| Crystal | Symmetry | Case | Theory | Result | experiment |
|---|---|---|---|---|---|
| MgMoO3 | C2/m | (310) surface | DFT-r2SCAN | surface energy σ 0.35 J/m² | - |
| SmRh | Pm-3m, cubic | spin polarisation off | DFT-PBE | ΔHf -0.69 eV per atom | - |
| ThZnAsN | R-3m, rhombohedral | - | DD-r²SCANH with spin-orbit coupling | computed band gap 1.37 eV | - |
| B2 IrAl | Pm-3m | - | DFT-r2SCAN | mass per unit volume 13.58 g/cm3; cohesive energy 6.40 eV per atom; total density of states (TDOS) at EF 0.19 per eV per atom | density 13.709 g/cm³ (X-ray) |
| LaAgO2 | R-3m, rhombohedral | - | DFT-r2SCAN | ΔHf -2.38 eV per atom | - |
| Ba5Pt3Sb | P3m1, trigonal | - | r²SCAN+rVV10 | magnetic moment 0.00 μ_B/atom | - |
| ZrO2: monoclinic ZrO2 with 2 Al and 1 O added, and 2 Zr removed, in charge state −1, structure 4ced53 | - | - | DFT-r2SCAN | E_rel (start = 0) -1.17 eV | - |
| LiSi11BO24 | P1, triclinic | - | DFT-r2SCAN | r2SCAN-calculated ε_inf 1.77 | - |
| cubic NpPd3 | - | - | DFT-r2SCAN | magnetic moment 0.00 μ_B/atom | - |
| Hf2SnC MAX phase | - | - | DFT-r2SCAN | ΔHf -0.83 eV per atom | - |
| BaPbP | P4/nmm, tetragonal | (111) facet | DFT-r2SCAN | surface energy σ 0.43 J/m² | - |
| Ba(OH)2 | C2 | compare: structure | DFT-PBEsol | PBEsol band gap 4.41 eV | - |
| silicon containing 10^19.85 gallium atoms per cm³ and grown at 1200 °C | - | - | HSE (25% exact exchange in Si, 33% in Ge) | acceptor ionization energy EA 0.0513 eV | - |
| Al4Hf3S12 | C2/m, monoclinic | - | r²SCAN+rVV10 | magnetic moment 0.00 μ_B/atom | - |
| CaLuPd2 | Fm-3m, cubic | - | DFT-r2SCAN | mass per unit volume 8.68 g/cm3; energy above the convex hull of competing phases 52 meV/atom; cohesive energy 4.44 eV per atom; total density of states (TDOS) at EF 0.47 per eV per atom | - |
| Ba2OTe | R-3m | - | r²SCAN+rVV10 | atomic volume 30.4 Å^3/atom | Ba2OTe (P4/nmm): volume 31.49 Å³/atom (200 K, diffraction) |
| Ba5Nb2O10 | C222_1, orthorhombic | - | DFT-r2SCAN | magnetic moment 0.00 μ_B/atom | - |
| 3C-Al3GaN4 voltage-blocking layer 20 µm thick with a dopant concentration of 4·10¹⁵ cm⁻³ | - | - | DFT-PBEsol | ΔEf relative to the binaries 19.3 meV/atom | - |
| Be2AsI | P-3m1, trigonal | (11-20) facet | HSE06, with the vacuum from r²SCAN+rVV10 | E_vac − E_VBM (HSE06) 4.02 eV; EA (HSE06) 3.31 eV | - |
| BaSbO2Br | P4/nmm, tetragonal | - | r²SCAN+rVV10 | mass per unit volume 5.79 g/cm3; cohesive energy 4.50 eV per atom | - |
| natrite (Na2CO3) | - | - | r²SCAN+rVV10 | atomic volume 11.0 Å^3/atom | volume 11.52 Å³/atom (diffraction) |
| Ba3ZnON2 | P4/mmm | - | r²SCAN+rVV10 | ΔHf -1.27 eV per atom | - |
| UAu2Pb | I4/mmm | - | DFT-r2SCAN | atomic volume 23.2 Å^3/atom | - |
| AcInSi | P-6m2, hexagonal | (10-11) facet | DFT-r2SCAN | surface energy σ 0.64 J/m² | - |
| KMgCl3 | P6_3/mmc, hexagonal | - | r²SCAN+rVV10 | atomic volume 24.9 Å^3/atom | - |
| antiperovskite Ni3InN | - | - | r²SCAN+rVV10 | mass per unit volume 9.05 g/cm3; energy above the convex hull of competing phases -74 meV/atom; cohesive energy 4.61 eV per atom; total density of states (TDOS) at EF 0.30 per eV per atom | - |
| TcRhAlSi | Pmma | - | DFT-r2SCAN | ΔHf -0.76 eV per atom | - |
| Ta4Nb2Hg2C3 | R-3m | - | DFT-r2SCAN | ΔHf -0.50 eV per atom | - |
| Ru2Si | Pnma, orthorhombic | - | DFT-r2SCAN | mass per unit volume 9.81 g/cm3; energy above the convex hull of competing phases 39 meV/atom; cohesive energy 6.15 eV per atom; total density of states (TDOS) at EF 0.73 per eV per atom | density 9.75 g/cm³ (orthorhombic) |
| WSe2 | P-62c, hexagonal | - | optB86b-vdW | sliding energy barrier 0.14 meV/Å²; interlayer sliding barrier (at the harder gap if there are two) 0.14 meV/Å² | - |
| Pt/Pd(111) at −1% strain | - | - | VASP (RPBE) | min. ΔEex with the 2nd layer 0.02 eV; deviation of OH above the scaling line 0.31 eV; overpotential for O₂ reduction 0.550 V; overpotential η of hydrogen evolution 0.21 V | - |
| Ruddlesden–Popper Cs2PbBr4 | - | - | DFT-r2SCAN | r2SCAN-calculated ε_inf 3.31 | - |